ordered Si₁.₅Ge₁.₅N₄ (space group Pm), Al_Ge defect (site 1 of 3), 1 out of 6
functional: PBEsol
remark: doubtful: the moment doesn't fit the electron count, so bands are partly filled on this k-mesh
computed widest DOS gap near the Fermi level EF: 3.291 eV
computed electronic gap between occupied and empty levels: 0.000 eV

rubidium lutetium sulfide (RbLuS₂) (space group R3̄m)
functional: HSE06@PBE
computed widest DOS gap near the Fermi level EF: 3.339 eV
computed electronic gap between occupied and empty levels: 3.339 eV
experimental value: RbLuS2 (R-3m): band gap = 4.0 eV (doped, band edge in photoluminescence excitation)

AlAs (space group I-4m2), neutral As vacancy, under -1% of biaxial strain in the (001) plane, 32-atom cell
functional: HSE06
remark: doubtful: the moment doesn't fit the electron count, so bands are partly filled on this k-mesh
computed widest DOS gap near the Fermi level EF: 0.287 eV
computed electronic gap between occupied and empty levels: 0.000 eV
total magnetic moment per cell: 0.738 μ_B
highest spin magnetic moment among all atomic sites: 0.032 μ_B
experimental value: undoped AlAs (F-43m): band gap = 2.17 eV (indirect, approximate)

ordered In₀.₂Al₀.₈Sb (space group Cm), V_Al× defect (site 3 of 4), 30-atom host supercell
functional: PBEsol
computed widest DOS gap near the Fermi level EF: 0.594 eV
computed electronic gap between occupied and empty levels: 0.000 eV

ordered Mg₀.₂₅Zn₀.₇₅O (space group P3m1), N_O defect (site 1 of 4), 1 out of 16
functional: HSE06
computed widest DOS gap near the Fermi level EF: 1.533 eV
computed electronic gap between occupied and empty levels: 0.000 eV
highest spin magnetic moment among all atomic sites: 0.455 μ_B
experimental value: Mg0.25Zn0.75O (alloy, P63mc): band gap = 3.83 eV (film, optical absorption)

ordered Sn₀.₁₂₅Si₀.₈₇₅C (space group Cm), In_Si defect (site 5 of 7), 1 out of 14
functional: LDA
computed widest DOS gap near the Fermi level EF: 1.817 eV
computed electronic gap between occupied and empty levels: 0.000 eV

Ge5Si2 (space group P-1)
functional: PBEsol0
computed widest DOS gap near the Fermi level EF: 1.685 eV
computed electronic gap between occupied and empty levels: 1.685 eV

Mo₄S₂SeTe₅ (space group Pm)
functional: PBE0@PBE
computed widest DOS gap near the Fermi level EF: 1.611 eV
computed electronic gap between occupied and empty levels: 1.611 eV

Ga₄Te₂SeS (space group P3m1)
functional: r2SCAN
computed widest DOS gap near the Fermi level EF: 0.549 eV
computed electronic gap between occupied and empty levels: 0.549 eV

ZnSiO₃ (space group Imm2)
functional: HSE06@PBE
computed widest DOS gap near the Fermi level EF: 4.475 eV
computed electronic gap between occupied and empty levels: 4.475 eV

ordered Ge₀.₂Si₀.₈ (space group C2/m)
functional: PBE
computed widest DOS gap near the Fermi level EF: 0.377 eV
computed electronic gap between occupied and empty levels: 0.377 eV
experimental value: Ge0.2Si0.8 (alloy, amorphous): optical gap = 1.62 eV (film, hydrogenated (a-Si1-xGex:H), glow discharge)

SnZrGe₂Si₂N₈ (space group Pm)
functional: r2SCAN
computed widest DOS gap near the Fermi level EF: 2.415 eV
computed electronic gap between occupied and empty levels: 2.415 eV